Simulation summary

1. InGaS3 (R3c), +1.6% biaxial strain in (0001), no Poisson relaxation: DFT (PBE) computed band gap 0.00 eV [experimental value: unstrained InGaS3 (P61): band gap 2.73 eV (imaging spectroscopic ellipsometry)]
2. Ge5Si7 (Cm), -1% (001) biaxial strain: HSE06@PBE computed band gap 1.01 eV